Computed values

GW (G0W0@PBE) run on cubic BaZrO3 (Pm-3m), at 3 GPa finished: computed minimum direct energy gap = 4.806 eV [observed: BaZrO3 (cubic perovskite, Pm-3m) at ambient pressure: smallest direct gap 4.86 eV (UV-visible transmittance)]
rev-vdW-DF2 run on NbWSi4 (C2/m), +1.5% uniaxial strain along [010], other dimensions held finished: density of electronic states g(E) within roughly 0.2 eV on either side of the Fermi level = 0.259 states/eV per atom
PBEsol run on BaSrHf2Pd4Bi4 (R3m) finished: ρ = 9.921 g/cm^3, average nearest-neighbor distance = 2.766 angstrom, unit-cell parameter a = 4.628 angstrom, c lattice constant = 49.92 angstrom, first-shell ⟨d⟩ at the Pd site = 2.820 angstrom
SevenNet-l3i5 (machine-learned potential) run on AsB₃O₆ (C2) finished: G_VRH = 31.96 GPa, Young's modulus (Voigt–Reuss–Hill average) = 79.61 GPa, VRH Poisson's ratio = 0.245, longitudinal acoustic velocity (polycrystalline average) = 5.641 km s⁻¹, polycrystalline transverse sound velocity = 3.276 km s⁻¹, Debye temperature (elastic) = 481.8 K